Simulation summary

According to HSE06+D3(BJ), C4H5N3O5 (space group P-1, triclinic) (biaxial ε∥ = -3.6%, (001) plane) (remark: doubtful) has a CBM effective mass of 4.33 m_e.

According to PET-OMAD-S (machine-learned potential), AlIn2SbAs2 (space group P-3m1, trigonal) has an elastic stiffness coefficient c44 of 35.00 GPa, a polycrystalline Poisson's ratio ν (Hill average) of 0.332, a polycrystalline P-wave velocity of 3.848 km s⁻¹, an aggregate shear-wave velocity VS of 1.931 km s⁻¹ and a Debye temperature ΘD from the average sound velocity of 228.1 K.

At the optPBE-vdW level, CoAu3In3Sn (space group Pmm2) (spins alternating (001) planes) (remark: doubtful: it includes the strain energy of another functional's geometry) shows an E − E(FM start) of 9.94 meV per Co atom.

As measured, AgAlO2 (P63/mmc) has a = 2.896, c = 12.219 Å (diffraction). At the DFT-HSE06 level, AgAlO2 (space group P63/mmc) shows a unit-cell edge length a of 2.889 angstrom, a c of 12.22 angstrom, a ρ of 6.276 g/cm3, a mean distance to the closest neighbouring atom of 1.966 angstrom, a minimum first-shell coordination distance d_min of O of 1.921 angstrom and a maximum distance from O to its first-shell neighbors of 2.101 angstrom.

According to DFT-HSE06, Cs4KCuO2Se (space group P4/mmm) has a calculated smallest valence-to-conduction band gap at the same k-point of 2.093 eV.

At the PET-OMat-S (machine-learned potential) level, AgY2Mg (space group Amm2, orthorhombic) shows a heat of formation of -0.14 eV atom⁻¹.

At the GAM level, Ba3TiAl2O9 (space group P-3m1) shows a heat of formation of -2.23 eV atom⁻¹.

According to DFT-HSE06, Ta8Co (space group I4/mmm) (-3% biaxial strain in the (001) plane, other dimensions held) has a calculated energy gap of 0.00 eV.